Computed values

Task: estimate the r2SCAN result for rhombohedral MnZnSe<sub>2</sub> (#166) (remark: not the ground state).
Answer: mean atomic volume 19.5 Å^3/atom

Task: estimate the vdW-DF2 result for Sr (Fm-3m).
Answer: mean atomic volume 54.4 Å^3/atom
Measurements on it find a volume of 56.32 Å³/atom (diffraction).

Q: What does GFN1-xTB (tight binding) give for trigonal Ge<sub>3</sub>Sn (#156)?
A: The mean atomic volume is 26.1 Å^3/atom.

Task: estimate the WC result for cubic LiMoOsAl (#216).
Answer: mean atomic volume 13.8 Å^3/atom

Q: What does r2SCAN give for tetragonal Zr<sub>4</sub>ZnSn (#97)?
A: The mean atomic volume is 21.6 Å^3/atom.

Task: estimate the SevenNet-l3i5 (machine-learned potential) result for Sc3Bi2S (C2/m).
Answer: mean atomic volume 23.9 Å^3/atom

Task: estimate the PBEsol result for trigonal ScInGa<sub>2</sub>N<sub>4</sub> (#156) (1.5 GPa).
Answer: mean atomic volume 13.0 Å^3/atom

Q: What does r2SCAN give for cubic Hf<sub>3</sub>NbC<sub>4</sub> (#221)?
A: The mean atomic volume is 12.1 Å^3/atom.

Q: What does M06-SX give for CdZn2S2Se (R3m)?
A: The mean atomic volume is 22.4 Å^3/atom.

Task: estimate the r2SCAN result for rhombohedral Li<sub>4</sub>HgN<sub>2</sub> (#166).
Answer: mean atomic volume 11.0 Å^3/atom

Task: estimate the PBEsol result for hexagonal NbVP (#189).
Answer: mean atomic volume 13.6 Å^3/atom

Q: What does r2SCAN give for rhombohedral KYS<sub>2</sub> (#166)?
A: The mean atomic volume is 25.9 Å^3/atom.
In experiments on KYS2 (R-3m), the volume is 25.54 Å³/atom (293 K, diffraction).

Task: estimate the PBEsol result for rhombohedral Al<sub>4</sub>BSb<sub>5</sub> (#160).
Answer: mean atomic volume 26.9 Å^3/atom

Task: estimate the BLYP result for rhombohedral Mg<sub>2</sub>SnGeO<sub>6</sub> (#146).
Answer: mean atomic volume 11.5 Å^3/atom

Q: What does PBEsol give for tetragonal GeSi<sub>7</sub> (#115)?
A: The mean atomic volume is 20.3 Å^3/atom.

Q: What does r2SCAN give for monoclinic BaSr<sub>3</sub>Mg<sub>2</sub>Sb<sub>3</sub>As (#8)?
A: The mean atomic volume is 34.2 Å^3/atom.